Calculated properties

rock salt LaAs (Fm-3m)
functional: PBE
volume: 29.7 Å³/atom
experimental value: volume 28.72 Å³/atom (diffraction)

BeGeCTe (I2_12_12_1), under biaxial strain of -1.5% in the (010) plane
functional: PBEsol
volume: 16.4 Å³/atom

BaSrZrTiO6 (Pmm2), under biaxial strain of +4.5% in the (001) plane
functional: MACE-MPA-0 (machine-learned potential)
volume: 14.9 Å³/atom

NbMo3S8 (P-6m2)
functional: PBE+D3(BJ)
volume: 17.6 Å³/atom

AlTaO4 (Cmc2_1), under biaxial strain of +1.5% in the (001) plane
functional: PET-OMat-S (machine-learned potential)
volume: 12.4 Å³/atom
experimental value: unstrained AlTaO4 (C2/m): volume 11.73 Å³/atom (diffraction)

ScSn2 (I4_1/amd)
functional: PET-OMat-S (machine-learned potential)
volume: 23.8 Å³/atom

zinc blende AlP (F-43m), uniaxial strain ε = -3% along [110]
functional: PBEsol
volume: 20.1 Å³/atom

Lu2CoIn3 (P6_3/mmc), uniaxial strain ε = +1.2% along [0001]
functional: PBEsol
volume: 20.7 Å³/atom

V4CN3 (Pm-3m)
functional: PET-OMat-S (machine-learned potential)
volume: 8.8 Å³/atom

BaBeS4 (P21/c)
functional: PBE
volume: 22.2 Å³/atom

Cs2AgCrCl6 (P-3m1), -2% uniaxial strain along [11-20]
functional: PET-OMat-S (machine-learned potential)
volume: 30.9 Å³/atom

BN (P6_3/mmc)
functional: GFN1-xTB (tight binding)
volume: 9.2 Å³/atom
experimental value: volume 9.04 Å³/atom (diffraction)

Ni4SiGe3 (Pm)
functional: r2SCAN
volume: 12.9 Å³/atom

PbSiAs2 (R3m)
functional: LDA
volume: 27.6 Å³/atom

Mg5In (P-62m), +1.5% uniaxial strain along [0001]
functional: PET-MAD-S 1.6 (machine-learned potential)
volume: 22.7 Å³/atom

YAuTi2O6 (Pmn21)
functional: PW91
volume: 12.2 Å³/atom